{"compound": "DyPtBi", "space_group": "F-43m", "system": "-1% biaxial strain in the (001) plane", "method": "AM05+U", "remark": "doubtful: the cells may be in different spin or electronic states, so their differences needn't come from the stated change", "magnetic moment per atom [Bohr magnetons per atom]": 1.56}
{"compound": "HfGeSi4N8", "space_group": "Pm", "system": "-2.4% biaxial strain parallel to (001)", "method": "GFN1-xTB (tight binding)", "remark": "doubtful", "electron effective mass [m_0]": 3.82}
{"compound": "cubic perovskite calcium ferrate(IV)", "method": "DFT-PBEsol", "remark": "doubtful: the k-mesh, or the interpolation on it, may be too coarse", "maximum site-projected spin moment [Bohr magnetons]": 2.746, "measured": "CaFeO3 (Pnma): ordered moment 3.5 μB (for Fe, the larger of two Fe moments, in a spiral model, at 15 K, by neutron diffraction, on a powder)"}
{"compound": "Ge2BiSbTe5", "space_group": "R3m", "method": "PBE0", "remark": "doubtful: the step to a band edge, which was taken from another method's bands, may not hold here", "computed direct band gap [eV]": 0.858}
{"compound": "TaVO5", "space_group": "Cm", "method": "GW (G0W0 from PBE)", "computed band gap Eg [eV]": 3.30}
{"compound": "ScGaO3", "space_group": "C2/m", "method": "DFT-PBEsol", "cell volume per atom [Å³ per atom]": 11.8}
{"compound": "CsCl-type AuZn", "method": "SevenNet-l3i5 (machine-learned potential)", "energy relative to the P63/mmc phase [meV per atom]": -27.25}
{"compound": "ZrTi2Cr2N5", "space_group": "R3m", "method": "PET-OMat-S (machine-learned potential)", "bulk modulus B0 [GPa]": 235}
{"compound": "Sn2Ge2Se3Te", "space_group": "Pm", "system": "(001) plane strained biaxially by +1.5%, remaining dimensions unchanged", "method": "DFT-PBE", "computed direct band gap [eV]": 0.601}
{"compound": "PdPb2", "space_group": "I4/mcm", "method": "DFT-r2SCAN", "average DOS within approximately ±0.2 eV of the Fermi level [states/eV per atom]": 0.478}
{"compound": "B6P", "space_group": "R-3m", "method": "DFT (LDA)", "computed direct band gap [eV]": 2.445}
{"compound": "ZrTiS4", "space_group": "P-4m2", "system": "at 4 GPa", "method": "DFT-PBEsol", "volume strain εV [%]": -3.562}
{"compound": "CdCl2-type cadmium bromide", "method": "PBE+D3(BJ)", "frequency of the lowest Γ-point optical mode (negative values denote imaginary frequencies) [cm-1]": 75.83, "mean electronic dielectric constant ε∞": 4.143, "long-wavelength index of refraction (isotropic average)": 2.035, "extraordinary minus ordinary refractive index": -0.172, "measured": "refractive index 1.866 (at 589 nm, least principal value)"}
{"compound": "Ge3C", "space_group": "P3m1", "method": "MACE-MPA-0 (machine-learned potential)", "bulk modulus B0 [GPa]": 82}
{"compound": "ordered Ga0.5Al0.5N", "space_group": "P3m1", "system": "(0001) plane strained biaxially by +2.4%, remaining dimensions unchanged", "method": "DFT (LDA)", "computed direct band gap [eV]": 2.401}
{"compound": "Fe2CoPd", "space_group": "Cmmm", "system": "+1% biaxial strain parallel to (010)", "method": "PET-OMat-S (machine-learned potential)", "strain-induced change in total energy [meV per atom]": 0.641, "average in-plane stress (σxx + σyy)/2 (tensile > 0) [GPa]": 0.798}
{"compound": "HfSnSi2O8", "space_group": "P2", "system": "+2% biaxial strain parallel to (010)", "method": "PBE0@PBE", "computed direct band gap [eV]": 5.670}
{"compound": "Pd3Cu3Sn2", "space_group": "R3m", "method": "PET-OMat-S (machine-learned potential)", "elastic tensor component C11 [GPa]": 179.8, "elastic tensor component C12 [GPa]": 120.2, "elastic tensor component C13 [GPa]": 90.27, "elastic tensor component C33 [GPa]": 196.6, "elastic tensor component C44 [GPa]": 13.68}
{"compound": "alpha-quartz germanium dioxide", "space_group": "P3121", "system": "+1.5% [11-20] uniaxial strain", "method": "MACE-MPA-0 (machine-learned potential)", "strain-induced change in total energy [meV per atom]": 0.510, "uniaxial stress σ (positive in tension) [GPa]": 0.764}
{"compound": "SrPbO2", "space_group": "Pma2", "method": "MACE-MPA-0 (machine-learned potential)", "frequency of the lowest Γ-point optical mode (negative values denote imaginary frequencies) [cm-1]": -123.5}
{"compound": "PdCo2Si3", "space_group": "P4mm", "method": "DFT (LDA)", "cell volume per atom [Å³ per atom]": 11.8}
{"compound": "ordered Ge0.25Si0.75O2", "space_group": "C2/m", "system": "+1% biaxial strain parallel to (010)", "method": "DFT-r2SCAN", "longest Ge bond length in the first coordination shell [Å]": 1.917, "relative change in the (010) interplanar spacing [%]": -0.506}
{"compound": "MnNiF4", "space_group": "Cmmm", "method": "DFT-PBEsol", "lattice parameter a [Å]": 6.673, "b-axis lattice constant [Å]": 6.723, "c-axis length [Å]": 3.147, "density [g/cm3]": 4.461, "mean distance to the closest neighbouring atom [Å]": 2.017, "shortest bond length from Ni to its first coordination sphere [Å]": 1.997}
{"compound": "MnCoPtNi", "space_group": "Pmmm", "method": "DFT-r2SCAN", "remark": "doubtful: it includes the strain energy of another functional's geometry", "E_form [eV/atom]": -0.30}